formula; symmetry; functional; remark; magnetic moment [μB per atom]; measured
kosmochlor (NaCrSi2O6); -; LAK; -; 0.3; -
V6O13; C2/m; AM05; in its own antiferromagnetic order; 0.0; -
LaRu4P12; Im-3; PBE0; -; 0.0; -
cubic thallium manganese trichloride; -; vdW-DF-cx; in its own antiferromagnetic order; 0.0; -
hcp holmium; -; rev-vdW-DF2; 4f moments left out; 0.0; saturation moment per atom 10.34 μB (hcp, 0 K)
CuF; F-43m; B3LYP; -; 0.0; -
L12-ordered CrPt3; -; optB86b-vdW; -; 0.7; net moment 0.63 μB/atom (from the magnetisation, on an annealed alloy)
BaFeF4; Cmc21; B3LYP; in its own antiferromagnetic order; 0.0; -
delta-TiH2; Fm-3m; BLYP; -; 0.0; -
Mn2ZnAs2; P-3m1; r²SCAN+rVV10; in its own antiferromagnetic order; 0.0; -
ScRh3; Pm-3m; optB86b-vdW; -; 0.0; -
Mn3Al2Si3O12; Ia-3d; revTPSS; -; 0.8; -